DFT results

DFT (r2SCAN) predicts that cubic CaTiO3 [Pm-3m] has a heat of formation of -3.4 eV atom⁻¹. Experimentally, CaTiO3 (Pnma) has a formation enthalpy of -1661 kJ/mol (298 K, Kubaschewski's thermochemical tables).